Simulation summary

When HgTa₂O₆ (P4₂/mnm, tetragonal) (-3% equibiaxial strain in (001)) is calculated with r2SCAN meta-GGA, the cell volume per atom is 12.5 Å^3/atom.

When Pd₈Sn₃ (C2/m, monoclinic) (+1.5% [100] uniaxial strain) is calculated with PET-OMAD-S (machine-learned potential), the cell volume per atom is 15.9 Å^3/atom.

When Sr₂MnN₂O₈ (C2/m, monoclinic) is calculated with DFT (PBEsol), the cell volume per atom is 13.1 Å^3/atom.

We ran DFT (PBEsol) on L12 Fe₃Ga (Pm-3m, cubic) (+1% [110] uniaxial strain) and found that its cell volume per atom is 11.7 Å^3/atom. In the lab, unstrained Fe3Ga (Pm-3m) shows a volume of 12.45 Å³/atom (diffraction).

We ran DFT (PBEsol) on CdSbSe₂I (C2/m, monoclinic) and found that its cell volume per atom is 27.9 Å^3/atom.

We ran vdW-DF3-opt1 on Ca₃Sc₂O₆ (I4/mmm, tetragonal) and found that its cell volume per atom is 13.5 Å^3/atom.

When Ru₃CoNiAl₅ (P4mm, tetragonal) (P = 12 GPa) is calculated with DFT (PBEsol), the cell volume per atom is 11.9 Å^3/atom.

We ran PET-OMAD-S (machine-learned potential) on Rb₃K₂HgSb₂ (R-3m, rhombohedral) and found that its cell volume per atom is 39.8 Å^3/atom.

We ran r2SCAN+SOC on Pd₉AgBi₂ (P4/mmm, tetragonal) (P = 4 GPa) and found that its cell volume per atom is 16.2 Å^3/atom.

We ran DFT (PBEsol) on In2Se (C2/m) and found that its cell volume per atom is 26.5 Å^3/atom.

When W₅MoNi₂ (P-4m2, tetragonal) is calculated with r2SCAN+rVV10, the cell volume per atom is 14.4 Å^3/atom.

When Sn₇Pb₆Si (R3m, rhombohedral) is calculated with PET-MAD-S 1.6 (machine-learned potential), the cell volume per atom is 36.8 Å^3/atom.

When MgIrRhAl (F-43m, cubic) (+1% equibiaxial strain in (001)) is calculated with PET-OMat-S (machine-learned potential), the cell volume per atom is 14.4 Å^3/atom.

We ran DFT (PBEsol) on SrCaAg₂O₄ (C2/c, monoclinic) and found that its cell volume per atom is 14.1 Å^3/atom.

We ran SevenNet-0 (machine-learned potential) on Mg2Hg3Zn2Se7 (R3m) and found that its cell volume per atom is 27.6 Å^3/atom.

When MoTi2SSe5 (P3m1) is calculated with r2SCAN+rVV10, the cell volume per atom is 21.0 Å^3/atom.

When MnSe (P63/mmc) is calculated with DFT-LDA (remark: not the ground state), the cell volume per atom is 15.4 Å^3/atom. Measurements on MnSe (P63mc) find a volume of 24.70 Å³/atom (diffraction).

We ran PET-OMat-S (machine-learned potential) on Ca4SbBr5 (C2/m) (+3% uniaxial strain along [010]) and found that its cell volume per atom is 35.2 Å^3/atom.

We ran DFT (PBEsol) on In3Al2N2P3 (R3m) and found that its cell volume per atom is 19.1 Å^3/atom.

We ran vdW-DF2 on In3Bi6SbAs2 (C2/m) and found that its cell volume per atom is 34.7 Å^3/atom.

We ran DFT (PBEsol) on Ag₄NiIn₃ (P2/m, monoclinic) (+2% equibiaxial strain in (100)) and found that its cell volume per atom is 18.3 Å^3/atom.

We ran GFN1-xTB (tight binding) on WZ AlAs (-2% [0001] uniaxial strain) and found that its cell volume per atom is 21.5 Å^3/atom. In experiments on unstrained AlAs (F-43m), the volume is 22.67 Å³/atom (diffraction).

We ran r2SCAN meta-GGA on Mg₂PbHg₄S₇ (R3m, rhombohedral) and found that its cell volume per atom is 26.2 Å^3/atom.

We ran DFT (PBEsol) on YCoIn₅ (P4/mmm, tetragonal) and found that its cell volume per atom is 21.4 Å^3/atom.